DFT results

At the DFT-r2SCAN level, Hf4AuH3 [P-4m2] shows a volume of 14.1 Å³/atom.

At the r2SCAN+rVV10 level, CaO$_4$SiSr [P2$_1$/c] shows a volume of 12.8 Å³/atom. Experimentally, CaO4SiSr (Pna21) has a volume of 13.21 Å³/atom (diffraction).